Calculated properties

[DFT (PBE)] InP, (110) film, ~10 Å thick, outermost In replaced by Ga: mean NN distance = 2.602 angstrom, distance between the outermost atomic planes = 7.630 angstrom, separation between a replacement atom and the closest atom in the rest of the thin film = 2.488 angstrom
[PET-OMat-S (machine-learned potential)] ScSe [I4/mmm, tetragonal], substitutional iodine on the selenium site (ISe), -1.6% biaxial strain in the (001) plane, 1/16 doping: energy of substitution = 2.57 eV
[DFT (PBEsol)] Gd₂O₂Se [I4/mmm, tetragonal], (101) face, film thickness 7.3 Å: computed energy band gap = 1.96 eV [measured: bulk Gd2O2Se (P-3m1): band gap 3.6 eV (powder)]
[DFT (PBE)] ordered Hf₀.₅Ti₀.₅O₂ [P2₁/m, monoclinic], (010) face, film thickness 5.5 Å: surface energy per unit area = 0.91 J m⁻²
[RPBE] FeCoNi [Imm2], (100) surface, 6.2 Å film: average DOS within approximately ±0.2 eV of the Fermi level = 1.147 states/eV per atom, DOS spin polarization near E_F = -75.65 %, maximum local spin moment = 3.032 μ_B
[DFT (PBEsol)] TiTaSi₂ [P6̄m2, hexagonal], substitutional molybdenum on the tantalum site (MoTa), 1-in-9 replacement (remark: doubtful): energy of substitution = 0.14 eV
[DFT (PBEsol)] In₂GaAlAs₃P [Cm, monoclinic]: lattice parameter along the a axis = 13.64 angstrom, lattice parameter b = 4.118 angstrom, unit-cell parameter c = 7.122 angstrom, crystal density = 4.907 g/cm^3, mean NN distance = 2.453 angstrom, angle β between the conventional lattice vectors a and c = 99.89 degrees
[revPBE] Ti₂CoCuSb₂ [R3m, rhombohedral], (112̄0) face, film thickness 6.3 Å: WF = 4.11 eV